Computed values

We ran vdW-DF-cx on SrHI (space group P4/nmm) and found that its E_f is -1.26 eV/atom.

When Cs2CuHS2 (space group P21/m) is calculated with r2SCAN meta-GGA, the E_f is -0.90 eV/atom.

When rock-salt CsI is calculated with r2SCAN+rVV10, the E_f is -1.76 eV/atom. When CsI (Pm-3m) is measured, the formation enthalpy is -337 kJ/mol (298 K).

When KNaLaNbO5 (space group P4/nmm) is calculated with r2SCAN meta-GGA, the E_f is -2.93 eV/atom.

When elpasolite Cs2NaBiCl6 is calculated with r2SCAN+rVV10, the E_f is -1.94 eV/atom.

When B2 LaZn is calculated with r2SCAN meta-GGA, the E_f is -0.33 eV/atom. In experiments on it, the formation enthalpy is -59.99 kJ/mol (powder, 298 K, solution calorimetry in liquid tin).

When Ga2Se2S (space group Cc) is calculated with r2SCAN+rVV10, the E_f is -0.73 eV/atom.

When Cu3Au-type VIr3 is calculated with GGA-PBE, the E_f is -0.49 eV/atom.

We ran HSE06+D3 on Cu2Al2SeS3 (space group C2) and found that its E_f is -0.91 eV/atom.

We ran r2SCAN meta-GGA on LaScPt (space group I4/mmm) and found that its E_f is -0.96 eV/atom.

We ran r2SCAN meta-GGA on NaLu3O5 (space group C2/m) and found that its E_f is -3.36 eV/atom.

When TiRh3H (space group Pm-3m) is calculated with r2SCAN+rVV10, the E_f is -0.58 eV/atom.

When Ca2AsCl (space group R-3m) is calculated with r2SCAN+rVV10, the E_f is -1.95 eV/atom.

We ran r2SCAN meta-GGA on In2CrSiO8 (space group Amm2) and found that its E_f is -2.06 eV/atom.

When CuGaCl4 (space group P222) is calculated with r2SCAN meta-GGA, the E_f is -1.10 eV/atom.

When Tb3Ni4Cd2 (space group Immm) is calculated with r2SCAN meta-GGA, the E_f is -0.40 eV/atom.

We ran r2SCAN+rVV10 on KBaPt4 (space group F-43m) and found that its E_f is -0.62 eV/atom.

We ran r2SCAN meta-GGA on Li13MgO6(PO4) (space group P-4) and found that its E_f is -2.12 eV/atom.

When YMo2 (space group Fd-3m) is calculated with GGA-PBE, the E_f is 0.11 eV/atom.

We ran r2SCAN meta-GGA on NaInSe2 (space group R-3m) and found that its E_f is -1.01 eV/atom.

We ran r2SCAN+rVV10 on anti-CdCl2-type Cs2O (space group R-3m) and found that its E_f is -1.20 eV/atom. When it is measured, the formation enthalpy is -346 kJ/mol (hexagonal, 298 K).

When Ti2Fe3OsSi2 (space group R3m) is calculated with r2SCAN meta-GGA, the E_f is -0.55 eV/atom.

When Lu5In3 (space group P63/mcm) is calculated with GGA-PBE, the E_f is -0.33 eV/atom.

When Pt5Cu3Zn2 (space group R-3m) is calculated with r2SCAN meta-GGA, the E_f is -0.37 eV/atom.